| compound | symmetry | system | functional | remark | highest optical phonon frequency at Γ [cm⁻¹] | measured |
|---|---|---|---|---|---|---|
| CuFeSe2 | P-4m2 | cell parameters taken from MnFeSe2 | rVV10 | without LO-TO splitting | 273 | - |
| NaLiZnSnSe4 | Pc | - | r2SCAN | without LO-TO splitting | 326 | - |
| Mn3HgSe2Te2 | P3m1 | - | PET-OMat-S (machine-learned potential) | not the ground state; without LO-TO splitting | 210 | - |
| L12 CrPt3 | Pm-3m | - | optB88-vdW | without LO-TO splitting | 192 | - |
| Ti3InN2 | P6_3/mmc | - | PBEsol | without LO-TO splitting | 577 | - |
| CdSiP2 | I-42d | -0.5% biaxial strain in the (001) plane | r2SCAN | without LO-TO splitting | 481 | - |
| InNbO4 | Pnc2 | -1.2% biaxial strain in the (001) plane | r2SCAN+D3(BJ) | without LO-TO splitting | 852 | unstrained InNbO4 (P2/c): highest zone-centre phonon 817 cm⁻¹ (powder, Raman spectroscopy) |
| Ca5MgS6 | C2/m | - | r2SCAN | without LO-TO splitting | 290 | - |
| PbAgBi | P6_3mc | - | HISS | without LO-TO splitting | 108 | - |
| CaCu4In | F-43m | +0.75% uniaxial strain along [001] | PET-OMat-S (machine-learned potential) | without LO-TO splitting | 241 | - |
| Ba2STe | P4/mmm | - | PBEsol | without LO-TO splitting | 135 | - |
| Cs2AgAlCl6 | Fm-3m | - | r2SCAN | without LO-TO splitting | 308 | - |
| Pd3Sn | Pmmn | - | PBEsol | without LO-TO splitting | 211 | - |
| Re2As3P5 | P1 | - | PBEsol | without LO-TO splitting | 481 | - |
| Ta5Au | Cmmm | - | PET-MAD-S 1.6 (machine-learned potential) | without LO-TO splitting | 164 | - |
| HgZn5S5Se | P3m1 | - | PET-MAD-S 1.6 (machine-learned potential) | without LO-TO splitting | 339 | - |